At the r2SCAN meta-GGA level, rhombohedral Mg2AsBiO6 (R3) (on the lattice of Mg2ScBiO6) shows an electron effective mass m* of 0.75 m_e.
At the r2SCAN meta-GGA level, tetragonal SiS2 (I-42d) (+3.6% shear strain between [110] and [001]) shows an E_strain of 3.287 meV atom⁻¹ and a shear stress of 1.310 GPa.
According to DFT (PBEsol), monoclinic Sr3V2O8 (strontium vanadium oxide) (C2) (-0.8% biaxial strain in the (001) plane) has an E_strain of 0.913 meV atom⁻¹ and a mean in-plane stress σ∥ (positive = tensile) of -1.080 GPa.
As measured, KTaO3 (Pm-3m) has an electron mass of 0.8 m_e (perovskite, density-of-states, Seebeck coefficient). According to WC, cubic KTaO3 (potassium tantalum oxide) (Pm-3m) has an electron effective mass m* of 0.39 m_e.
According to DFT-LDA, Li3ScBi2 (P-3m1) has a DOS near EF (about ±0.2 eV) of 0.170 states/eV per atom.
At the HSE06 hybrid DFT level, Ti2CoPt2Si4 (P-3m1) shows a heat of formation of -0.7 eV per atom.
At the DFT (PBEsol) level, Rb2H4AsPO8 (C2) (remark: doubtful) shows a harmonic mean of the directional hole effective masses of 6.401 m_e.
According to PET-MAD-S 1.6 (machine-learned potential), orthorhombic Ti-Rh-Cu compound Ti4RhCu (Cmmm) (remark: without LO-TO splitting) has a maximum zone-center phonon frequency (no LO-TO splitting) of 318 1/cm.
At the MS-B86bl level, tetragonal HgSnN2 (mercury tin nitride) (I-42d) shows a mean atomic volume of 16 Å³ per atom.
At the r2SCAN meta-GGA level, Mg3Cu3P4 (P-43m) shows a heat of formation of -0.3 eV per atom.
According to r2SCAN meta-GGA, tetragonal In2WO6 (indium tungsten oxide) (I-42m) has a crystallographic density Dx of 7.221 g cm⁻³, an average distance from each atom to its closest neighbor of 1.965 Å, a lattice parameter along the a axis of 3.979 Å, a c-axis length of 14.80 Å and an average distance from the W site to its 4 nearest neighbors of 1.785 Å.
According to HSE06 hybrid DFT, cubic Ta-Co compound TaCo2 (Fd-3m) (at 6 GPa) has a net spin moment of 0.7 μ_B/atom.
At the BLYP level, tetragonal Cs2La2Bi2S (cesium lanthanum bismuth sulfide) (I4/mmm) shows a calculated bandgap energy of 0.0 eV.
According to TM, tetragonal W-Pd-Ga compound WPd6Ga (P4/mmm) (-2% biaxial strain in the (100) plane) has a DOS near EF (about ±0.2 eV) of 0.692 states/eV per atom.
At the r2SCAN meta-GGA level, cubic Ta-Co-Cu compound TaCo4Cu (F-43m) (+3% biaxial strain in the (001) plane) (remark: doubtful) shows a net spin moment of 0.9 μ_B/atom.
According to HSE06 hybrid DFT, Tl6Fe2O5 (Cm) (on the lattice of K6Fe2O5) has a net spin moment of 0.0 μ_B/atom.
According to r2SCAN meta-GGA, trigonal KMnBiCl6 (potassium manganese bismuth chloride) (P312) (no spin) has a lattice parameter along the a axis of 6.691 Å, a crystallographic density Dx of 3.321 g cm⁻³ and an average distance from each atom to its closest neighbor of 2.494 Å.
At the r2SCAN+D4 level, orthorhombic BaP2O4H4 (Ccce) (-1% uniaxial strain along [001]) shows a calculated Eg (direct) of 5.760 eV.
According to DFT (PBEsol), Y2Ag2Al3 (C2/m) has a calculated bandgap energy of 0.0 eV.
At the r2SCAN meta-GGA level, orthorhombic VMoSi (vanadium molybdenum silicide) (Pnma) (on the lattice of HfMoSi) shows a DOS near EF (about ±0.4 eV) of 0.871 states/eV per atom.
At the PET-OMat-S (machine-learned potential) level, rhombohedral ordered Hg0.25Zn0.75S0.75Te0.25 (R3m) shows a heat of formation of -0.5 eV per atom.
According to BEEF-vdW, Mn2Pd4InSn (R-3m) (spins alternating (0001) planes) has a DOS near EF (about ±0.4 eV) of 0.466 states/eV per atom, a maximum local spin moment of 4.057 μ_B and an E − EFM (FM-initialized reference) of 8.53 meV per Mn atom.
According to PET-OMAD-S+D3(BJ) (machine-learned potential), tetragonal ordered Hg0.25Zn0.75Te (I-42m) has a G_VRH of 19.27 GPa, a VRH-averaged elastic modulus E of 51.38 GPa, a C11 of 66.85 GPa, a C12 of 43.56 GPa, a C13 of 43.69 GPa and a C33 of 65.84 GPa.
At the PET-MAD-S 1.6 (machine-learned potential) level, Ba4Ru2SO7 (C2/m) shows a mean atomic volume of 16 Å³ per atom.
According to BEEF-vdW, tetragonal Fe-Co-Ni compound Fe2Co5Ni (I4/mmm) has a DOS near EF (about ±0.2 eV) of 0.961 states/eV per atom, a DOS spin polarization near EF of -69.04 %, a maximum local spin moment of 2.676 μ_B, a magnetocrystalline anisotropy energy E_MCA (positive favors an easy axis) of -0.017 meV atom⁻¹, a MAE density (easy axis if positive) of -0.238 MJ/m³ and a μ_orb of the most magnetic element of 0.054 μ_B.
At the MEAM (force field) level, Mn2CoNi9 (P4/mmm) shows a mean atomic volume of 11 Å³ per atom.
In experiments on NiSn (phase not stated), the formation enthalpy is -62.7 kJ/mol (298 K). According to AM05, monoclinic Ni-Sn compound NiSn (C2/m) (remark: doubtful: it includes the strain energy of another functional's geometry) has a heat of formation of -0.3 eV per atom.
At the LAK level, Ge2Zn2SeTe3 (P3m1) shows a calculated Eg (direct) of 0.273 eV.
At the rev-vdW-DF2 level, CrF6 (R-3) (at 6 GPa) shows a mean atomic volume of 10 Å³ per atom.
In the lab, unstrained Ba3In2O6 (I4/mmm) shows a volume of 17.29 Å³/atom (diffraction). At the PET-OMAD-S (machine-learned potential) level, tetragonal Ba3In2O6 (barium indium oxide) (I4/mmm) (+1.5% uniaxial strain along [100]) shows a mean atomic volume of 17 Å³ per atom.
According to SCAN, rhombohedral LaYO3 (lanthanum yttrium oxide) (R-3) (at 9 GPa) has a mean atomic volume of 15 Å³ per atom.
According to r2SCAN meta-GGA, Sr2LaMn2O7 (I4mm) (spins ferromagnetic) has a lattice parameter along the a axis of 3.864 Å, a c-axis length of 20.05 Å, a crystallographic density Dx of 5.948 g cm⁻³ and an average distance from each atom to its closest neighbor of 2.085 Å.